DFT results

Mg₂SnS₃ (space group P3̄m1), (101̄0) surface, film thickness 6.6 Å
functional: r2SCAN
theoretical band gap: 2.62 eV

orthorhombic V₂O₅ (space group Pmmn), (010) surface, film thickness 5.8 Å
functional: PBE+U
theoretical band gap: 1.87 eV
observed: bulk V2O5 (Pmmn): band gap 2.23 eV

Nb₃CN₂ (space group Immm), (001) surface, film thickness 9.5 Å
functional: LDA
theoretical band gap: 0.00 eV

LaH₂, (111) film, approximately 10 Å thick, with I on the outermost H sites
functional: PBE
theoretical band gap: 0.00 eV

NaZnF₃ (space group Pm3̄m)
functional: PBE
theoretical band gap: 3.19 eV

CdP₂ (space group Pna2₁)
functional: PBE
theoretical band gap: 1.42 eV
observed: CdP2 (P43212): band gap 2.06 eV (single crystal, 300 K)

In₃AlGa₂Zn₃O₁₂ (space group Cm)
functional: HSE06@PBE
theoretical band gap: 3.29 eV

InAl₃Ga₂N₆ (space group P1)
functional: PBE+D3(BJ)
theoretical band gap: 2.41 eV

Ga₂Al₂AsP₃ (space group Fmm2)
functional: HSE06+D4
theoretical band gap: 2.13 eV

Cd4Se2TeS (space group Pm)
functional: r2SCAN
theoretical band gap: 0.68 eV

Li4NCl (space group R-3m), (11-20) surface, 3.6 Å film
functional: r2SCAN
theoretical band gap: 1.11 eV

PtSeTe (space group P3m1), (112̄0) surface, film thickness 3.9 Å
functional: PBEsol
theoretical band gap: 0.35 eV